DFT results

formula & symmetry & measured & functional & remark & result \\
\hline
sillenite-type Bi$_{12}$TiO$_{20}$ & - & - & MS2 & - & B$_{0}$ 60 GPa \\
Heusler Ru2TiSn & Fm-3m & - & r2SCAN+D4 & - & length of lattice vector a 6.239 angstrom \\
K$_{3}$Nb$_{2}$AsSe$_{11}$ & Cc & - & r2SCAN-L & - & length of lattice vector a 15.075 angstrom; unit cell dimension b 13.117 angstrom; unit-cell edge length c 10.027 angstrom; β angle 100.28 degrees \\
CsErZnTe$_{3}$ & Cmcm & a = 4.36, b = 16.706, c = 11.534 Å (153 K, diffraction, on the paper's own axes) & revPBE+D3 & - & length of lattice vector a 4.311 angstrom; unit cell dimension b 16.729 angstrom; unit-cell edge length c 11.441 angstrom \\
PbFeO(BO3) & Pnma & volume 12.43 Å³/atom (diffraction) & revTPSS & - & average volume per atom 12.4 Å³/atom \\
rock-salt BaS & - & bulk modulus 55.1 GPa (high-pressure X-ray diffraction) & HSE06+D3 & - & B$_{0}$ 49 GPa \\
Mn$_{3}$Al$_{2}$Si$_{3}$O$_{12}$ & Ia-3d & - & revPBE+D3 & D3 may have made this false; in its own antiferromagnetic order & magnetic moment 0.00 Bohr magnetons per atom \\
auricupride (Cu$_{3}$Au) & - & volume 13.08 Å³/atom (diffraction) & GGA-PBEsol & - & average volume per atom 12.8 Å³/atom \\
fcc Pd & - & cohesive energy 90 kcal/mol (298 K) & r2SCAN+rVV10 & - & energy of cohesion 4.45 eV atom⁻¹ \\
Tl2Te3 & Cc & volume 32.91 Å³/atom (diffraction) & GGA-PBEsol & - & average volume per atom 33.4 Å³/atom \\
CrB-type ScSi & - & - & rev-vdW-DF2 & - & E$_{f}$ -0.86 eV atom⁻¹ \\
H4B2O4 & P21/c & - & revTPSS & it relaxed far from the starting structure & length of lattice vector a 10.017 angstrom; unit cell dimension b 7.716 angstrom; unit-cell edge length c 9.578 angstrom; β angle 133.68 degrees \\